Simulation summary

We ran r2SCAN meta-GGA on Bi₂(TeO₃)₃ in #176 and found that its net spin moment is 0.0 Bohr magnetons per atom.

When BaAl3 in Cmcm (compare: mixture) is calculated with DFT (PBEsol), the volume calculated with the PBEsol functional is 25.25 Å3/atom and the E_form at the PBEsol level is -0.217 eV/atom.

We ran r2SCAN+rVV10 on a (100)-oriented CsPaO₃ surface in #221 and found that its surface energy γ is 1.0 J m⁻².

We ran r2SCAN+rVV10 on a (100)-oriented LiSrAsS₄ surface in #82 and found that its ionization potential (semilocal DFT) is 5.91 eV and its EA (semi-local DFT) is 4.57 eV.

We ran r2SCAN meta-GGA on KNaGdNbO5 in P4/nmm and found that its ρ_calc is 4.95 g/cc and its atomisation energy per atom is 5.86 eV/atom.

We ran r2SCAN meta-GGA on NiGeTe in #29 and found that its mean atomic volume is 19 Å3/atom.

We ran r2SCAN meta-GGA on a (111)-oriented Ca₇Ag₄Si₄ surface in #215 and found that its surface energy γ is 0.6 J m⁻².

When vacancy (CN = 4 site) with a neighboring Al atom in HfO₂ (thickness 3 nm, 1.6 nm SiO₂ underlayer) is calculated with r2SCAN (Freysoldt), the log10 of the gate threshold voltage drift in mV is -0.381, the log10 gate leakage (A/cm^2) is -3.53 and the base-10 logarithm of the telegraph noise in µV is 2.86.

We ran r2SCAN meta-GGA on Li₂Ca₃Mg₂F₁₂ in #142 and found that its mean atomic volume is 12 Å3/atom.

We ran G0W0 from r2SCAN on rock-salt strontium oxide and found that its minimum over k of E_c(k) − E_v(k) in r2SCAN-based G0W0 is 5.74 eV and its lowest direct bandgap relative to the fundamental bandgap (one-shot GW from r2SCAN) is 0.13 eV. Measurements on it find a smallest direct gap of 5.79 eV (at X, at an unstated temperature, by optical measurements, on a single crystal).

We ran HSE (33% exact exchange) with PBEsol spin-orbit shift on 10^20.1 cm⁻³ Be-doped GaAs from growth at 900 °C and anion share 0.56 and found that its acceptor depth is 0.0205 eV.

We ran evGW0 on KBICl₃ in #8 and found that its calculated band gap is 7.8 eV.

When Na2Ti2As2H in I4/mmm is calculated with r2SCAN+rVV10, the formation energy per atom is -0.8 eV/atom.

When YPd₂Ge₂ in #139 is calculated with r2SCAN meta-GGA, the formation energy per atom is -0.8 eV/atom.

When the WC–HfO₂–SiO₂ heterostructure with 2.2 nm of HfO₂, 0.4 nm of SiO₂, an oxygen plane hosting 1 N and a contact plane hosting 3 Pt is calculated with Tsu-Esaki tunnelling with the PBEsol/HSE06 barrier and PBEsol band mass, the log10 of the gate leakage current density is -6.67 A/cm².

We ran PBE on Ir3Ge/Ir(111) at +1.5% strain, 250 °C and found that its d-band center is -2.13 eV, its energy of the most favorable exchange with the second layer is 0.42 eV, its C–O stretching wavenumber of CO adsorbed at a top site is 2031 cm^-1 and its CO coverage θ is 0.50 ML.